Computed values

r2SCAN+D4 gives Au3InSb2 in I4/mmm (remark: doubtful: it includes the strain energy of another functional's geometry) a formation energy from the elements of -0.10 eV per atom.

ωB97X predicts that Na$_{2}$MgI$_{4}$ in I4/mmm has a calculated bandgap of 7.31 eV.

SevenNet-0 (machine-learned potential) gives LiKMoO4 in I-4 an elastic constant C$_{44}$ of 6.80 GPa, a VRH Poisson's ratio of 0.367, an aggregate compressional wave velocity V$_{P}$ of 3.655 km/s, a polycrystalline transverse sound velocity of 1.677 km/s and an elastic Debye temperature θ$_{D}$ of 208.0 K.

LDA (VWN) gives ordered Zr$_{0.5}$Ti$_{0.5}$Te$_{2}$ in P2/m ([010]–[100] shear strain: +3.6%) (remark: doubtful) a density of states within about 0.2 eV of the Fermi energy of 0.381 states/eV per atom.

HSE gives La4CuIn3 in Pmm2 (-0.5% uniaxial strain along [010]) a density of states within about 0.2 eV of the Fermi energy of 0.711 states/eV per atom, an energy relative to the unstrained structure of 0.077 meV atom⁻¹ and a uniaxial tensile stress (negative in compression) of -0.210 GPa.

r²SCAN predicts that TiAl5Mo3Ni3 in Cmm2 has a formation energy from the elements of -0.38 eV per atom.

SevenNet-0 (machine-learned potential) gives L12 HfPt$_{3}$ (ε$_{biax}$ = -0.75% in the (001) plane) (remark: without LO-TO splitting) a highest phonon wavenumber at q = 0 (without LO–TO splitting) of 123 cm^-1.

GGA-PBEsol gives TiSiO4 in Cmmm (at 15 GPa) a volume of 8.6 Å³ per atom.

r2SCAN+D3(BJ) gives Th$_{3}$S$_{3}$H$_{3}$IBr$_{2}$ in Cm a formation energy from the elements of -1.77 eV per atom.

PET-OMat-S (machine-learned potential) predicts that Ti$_{3}$Zn$_{2}$Ga in P-3m1 (remark: doubtful: the cell is unstable against strain in DFT) has a modulus of rigidity (Hill average) of 32.09 GPa, a VRH-averaged elastic modulus E of 87.94 GPa, an elastic constant C$_{11}$ of 207.9 GPa, an elastic constant C$_{12}$ of 81.20 GPa, an elastic constant C$_{13}$ of 50.15 GPa and an elastic constant C$_{33}$ of 237.5 GPa.

HSE gives WPd$_{3}$ in I4/mmm a calculated bandgap of 0.00 eV.

LDA gives FeO$_{4}$ in I-42m (at 6 GPa) (remark: without LO-TO splitting) a highest phonon wavenumber at q = 0 (without LO–TO splitting) of 1006 cm^-1.

r2SCAN+SOC gives W2ZnO4 in Fd-3m a density of states within about 0.4 eV of the Fermi energy of 0.387 states/eV per atom.

r²SCAN gives Mg$_{2}$LaPt$_{2}$ in I4/mmm a phonon resistivity ρ$_{ph}$ perpendicular to c at T = 300 K of 15.61 μΩ-cm, a c-axis resistivity due to electron-phonon scattering at 300 K of 10.85 μΩ-cm, a λ$_{ep}$ of 0.305 and an electron mean free path λ (300 K) of 11.25 nm.

GLLB-SC predicts that InGa$_{2}$N$_{3}$ in I-4m2 (under uniaxial strain of +1.5% in the [001] direction) has a calculated bandgap of 1.47 eV.

HSE gives SrCu$_{2}$ in P6/mmm a formation energy from the elements of -0.06 eV per atom.

HSE gives Hf$_{3}$SiC in Cmcm a formation energy from the elements of -0.88 eV per atom.

When HfRh (Pm-3m) is measured, a = 3.227 Å (CsCl type, X-ray diffraction). GGA-PBEsol gives CsCl-type HfRh a density of 13.93 g/cm³, a mean distance to the closest neighbouring atom of 2.793 angstrom, a lattice parameter a of 3.225 angstrom and a mean bond length between the Hf site and its 8 nearest neighbours of 2.793 angstrom.

As measured, ZnSe (F-43m) at ambient pressure has a density of 5.27 g/cm³ (Irtran 4). As measured, ZnSe (zinc blende, F-43m) at ambient pressure has a = 5.65 Å. r²SCAN predicts that cubic zinc(II) selenide (at 0.5 GPa) has a lattice parameter a of 5.651 angstrom, a density of 5.312 g/cm³, a mean distance to the closest neighbouring atom of 2.447 angstrom, a shortest Se–neighbor distance in the first coordination shell of 2.447 angstrom, a d$_{max}$ from Se to its first coordination shell of 2.447 angstrom and a (V − V$_{0}$)/V$_{0}$ of -0.744 %.

HSE predicts that Rb3K3TeS2Se3 in R3 has a Γ-point frequency of the computational cell's topmost phonon branch of 373.1 cm^-1 and a ΔE$_{mix}$ vs. P3m1 RbKTeSe and P3m1 RbKSSe of 5.439 meV atom⁻¹.

rVV10 gives Ga$_{2}$PbBr$_{6}$ in R3 (ε$_{biax}$ = -3% in the (0001) plane) (remark: without LO-TO splitting) a highest phonon wavenumber at q = 0 (without LO–TO splitting) of 292 cm^-1.

vdW-DF-cx gives ordered MgMo$_{0.5}$W$_{0.5}$Se$_{4}$ in C2 a volume of 24.9 Å³ per atom.

GGA-PBEsol gives RhAl$_{3}$S$_{6}$ in R-3 a formation energy from the elements of -0.93 eV per atom.

As measured, TiCl4 (P21/c) has a volume of 29.62 Å³/atom (150 K, diffraction). LDA predicts that titanic chloride (TiCl$_{4}$) in I-42m has a volume of 25.4 Å³ per atom.